First-principles data

Formula & Space group & Case & Theory & Ionization potential [eV] & observed \\
\hline
PdPtCl4 & Pc & sheet, 2 layers & PBE+D3(BJ) & 6.30 & - \\
Sn2S3Se & - & neutral selenium-on-sulfur antisite defect (site 1 of 3) in a sheet, periodic cell with 36 atoms & DFT-r2SCAN & 6.50 & - \\
zincblende gallium(III) phosphide & F-43m, no. 216 & (110) face, 11.7 Å thick & DFT-PBEsol & 5.35 & ionisation energy 6.01 eV ((110) face) \\
In2Ga2AlAs5 & Cm, no. 8 & (010) face, 4.1 Å thick & SCAN & 5.45 & - \\
BiSbSe2Te & C2/m, no. 12 & sheet, 2-layer slab & PBEsol+D3 & 5.13 & - \\
SnPtSe4 & C2/m, no. 12 & sheet, 2-layer slab & vdW-DF-C09 & 5.46 & - \\
SnO & Pmn21 & sheet, 1 layer & HSE06@PBE & 6.03 & SnO (P4/nmm): ionisation energy 4.65 eV (film, p-type, measured in air, photoelectron spectroscopy in air) \\
ST12 germanium & - & (001) face, 9.0 Å thick hydrogen-passivated film & DFT-HSE06 & 5.44 & - \\